Benchmark for Gd6C3Cl5 (C2/m)

Volume. Calculations give 22.14 Å³/atom with r²SCAN and 22.48 Å³/atom with GGA-PBE. Experiment gives 22.19 Å³/atom (diffraction).